DFT results

Compound & Space group & Case & measured & Functional & Remark & Result \\
\hline
Ga₄NiZn & C2/m, #12 & - & - & PBEsol & - & a-axis length 7.063 Å; lattice constant b 4.056 Å; cell length c 7.147 Å; ρ 6.943 g cm⁻³; mean nearest-neighbour distance 2.428 Å; β (conventional cell) 109.7 deg \\
AsBiGa₂ & R3m, #160 & tin on the arsenic site (Sn(As)), 1 in 13 & - & PBE+D3(BJ) & - & D(E) averaged from about 0.4 eV below to about 0.4 eV above EF 0.118 states/eV per atom \\
AsGa₃Sb₂(1 1 0) slab & Cmc2₁, #36 & 8.3 Å film & - & PBEsol & - & mean nearest-neighbour distance 2.494 Å; slab thickness d between the centres of the outermost atoms 7.532 Å; minimum interatomic distance 2.399 Å \\
CaCrF₄ & I4/mcm, #140 & hydrogen on the fluorine site (H(F)), 1 in 16 & - & r²SCAN & - & a-axis length 5.424 Å; cell length c 10.55 Å; mean dopant–nearest-neighbour distance 1.758 Å; volume change per atom -0.556 % \\
SnS2 & - & Se substituting for S in a sheet, 1 in 24 & - & PBEsol & - & EA 5.20 eV \\
GaP(1 1 0) slab & - & 15.4 Å film & ionisation energy 6.01 eV ((110) face) & PBEsol & - & ionisation energy 5.29 eV \\
GeSi₃ & R3m, #160 & neutral vacant silicon site (Va(Si)) (site 3 of 6), 32-atom cell & - & PBEsol & doubtful: the cell, or its vacuum, may be too small for this result & calculated E_gap (HOMO-LUMO) 0.135 eV \\
As₂Ga₃InSb₂ & P3m1, #156 & - & - & PBE & - & cell volume per atom 28.4 A^3/atom \\
cubic AlF₃ & - & - & AlF3 (R-3c): volume 10.92 Å³/atom (diffraction) & PET-MAD-S 1.6 (machine-learned potential) & - & cell volume per atom 11.7 A^3/atom \\
Cl₂P₂TiZr & - & bismuth on the titanium site (Bi(Ti)) in a sheet, 1 in 6 & - & r²SCAN & - & a-axis length 3.656 Å; lattice constant b 6.317 Å; thickness t measured between outermost atomic centres 3.296 Å; mean dopant–neighbour distance over the 6 closest atoms 2.946 Å; areal strain based on area per atom 2.804 % \\
rutile F₂Zn & - & - & formation enthalpy -764 kJ/mol (298 K, thermochemical tables) & r²SCAN & - & E_form -2.60 eV atom⁻¹ \\
LaP₂Ru₂ & I4/mmm, #139 & barium on the lanthanum site (Ba(La)), 1 in 5 & - & r²SCAN & - & energy of substitution 0.92 eV \\
Hf₂O₈SiTi & Imm2, #44 & - & - & SevenNet-l3i5 (machine-learned potential) & - & cell volume per atom 11.0 A^3/atom \\
AsIMg₂(112̄0) slab & P3m1, #156 & 8.2 Å film & - & PBE & - & EA 3.64 eV \\
MnTe & P6₃/mmc, #194 & nickel on the manganese site (Ni(Mn)), 1 in 18 & - & PBEsol & - & D(E) averaged from about 0.4 eV below to about 0.4 eV above EF 0.479 states/eV per atom; spin polarization ratio near the Fermi energy 6.08 %; total spin magnetic moment of the cell 3.801 μB; maximum site-projected spin moment 3.776 μB \\
Na₂Nb₄O₁₁ & C2/m, #12 & copper on the sodium site (Cu(Na)), 1 in 4 & - & PBEsol & - & a-axis length 16.33 Å; lattice constant b 3.759 Å; cell length c 11.33 Å; mean dopant–neighbour distance over the 5 closest atoms 2.311 Å; volume change per atom 0.182 % \\
MoNTa(1 0 0) slab & P4/nmm, #129 & 7.7 Å film & - & WC & - & D(E) averaged from about 0.2 eV below to about 0.2 eV above EF 0.667 states/eV per atom \\
SSnTe & P3m1, #156 & 2D slab, 2 layers & - & r2SCAN+rVV10 & - & D(E) averaged from about 0.2 eV below to about 0.2 eV above EF 0.256 states/eV per atom \\
Al₂AsP & P4̄m2, #115 & neutral vacant arsenic site (Va(As)), 32-atom cell & - & LAK & - & total spin magnetic moment of the cell 1 μB; maximum site-projected spin moment 0.050 μB \\
α-Sn & Fd-3m & Ge substituting for Sn, 1 in 32 & - & PBEsol & - & D(E) averaged from about 0.4 eV below to about 0.4 eV above EF 0.090 states/eV per atom \\
CdO₂Zn(1 1 0) slab & P4/mmm, #123 & 4.5 Å film & - & PBEsol & - & work function φ 4.77 eV \\
Fe(1 1 1) slab & Fm3̄m, #225 & 11.8 Å film & Fe (Im-3m): work function 4.81 eV ((111) face) & WC & doubtful & work function φ 5.29 eV \\
cinnabar-type HgSe(101̄0) slab & - & 9.8 Å film & - & PBEsol & - & EA 4.63 eV \\
HfNiSi₂(1 0 0) slab & Pmn2₁, #31 & 3.8 Å film & - & PBEsol & - & surface energy σ 1.71 J m-2 \\